DFT results

Q: What does r2SCAN give for ZrTiO4 (C2/m) (+1.5% biaxial strain in the (010) plane, other dimensions held) (remark: without LO-TO splitting)?
A: The highest optical phonon frequency at Γ is 819 cm-1.
In the lab, unstrained ZrTiO4 (alloy, Pbcn) shows a highest zone-centre phonon of 799 cm⁻¹ (Raman spectroscopy).

Q: What does SevenNet-l3i5 (machine-learned potential) give for KCuAs (P63/mmc)?
A: The G_Hill is 13.08 GPa, the Hill-averaged Young's modulus is 34.53 GPa, the C11 is 69.67 GPa, the C12 is 45.97 GPa, the C13 is 12.71 GPa and the C33 is 37.04 GPa.

Task: estimate the r2SCAN result for base-centered orthorhombic (BCO) TiNi.
Answer: mass density 6.531 g/cm³, average nearest-neighbor distance 2.518 angstrom, unit cell dimension a 2.914 angstrom, lattice parameter b 9.371 angstrom, c lattice constant 3.969 angstrom and avg. NN distance at the Ti site (7 neighbors) 2.542 angstrom
Experimentally, TiNi (phase not stated) has a density of 6.45 g/cm³ (55-Nitinol, near-equiatomic).

Task: estimate the PET-OMat-S (machine-learned potential) result for L10 NiCu (#123) (remark: without LO-TO splitting).
Answer: highest optical phonon frequency at Γ 281 cm-1

Task: estimate the LDA+U result for CrSBr (#59) (alternating spin-up and spin-down (110) planes).
Answer: maximum atom-resolved spin moment 2.848 μ_B
In experiments on CrSBr (orthorhombic FeOCl-type, Pmmn), the ordered moment is 3.09 μB (for Cr, 1.8 K, neutron powder diffraction).

Q: What does LAK give for TiTaO4 (#31) (-1% isotropic strain within the (100) plane)?
A: The total magnetic moment per atom is 0.09 μB per atom.

Task: estimate the PBEsol result for AgCuCoSn (F-43m) (at 10 GPa).
Answer: mean atomic volume 13.8 Å³ per atom

Task: estimate the PBE result for B2 RuAl (pressure: 6 GPa).
Answer: DOS near E_F (about ±0.2 eV) 0.780 states/eV per atom and average v_F 5.641 10⁵ m/s

Task: estimate the GFN1-xTB (tight binding) result for InGaPAs (R3m) (+0.5% biaxial strain in the (0001) plane).
Answer: E_strain 0.430 meV atom⁻¹ and average in-plane stress (σ_xx + σ_yy)/2 (tensile > 0) 0.562 GPa

Task: estimate the PBE result for rutile FeF2 (remark: not the ground state).
Answer: maximum atom-resolved spin moment 3.680 μ_B
In experiments on it, the ordered moment is 4 μB (for Fe, 23 K).

Task: estimate the r2SCAN result for AgCu2Sn (Amm2) (-1% biaxial strain in the (100) plane).
Answer: DOS near E_F (about ±0.2 eV) 0.247 states/eV per atom

Q: What does optB86b-vdW give for ScCu2PS2 (#139) (uniaxially strained by -1% along [100])?
A: The DOS near E_F (about ±0.2 eV) is 0.731 states/eV per atom.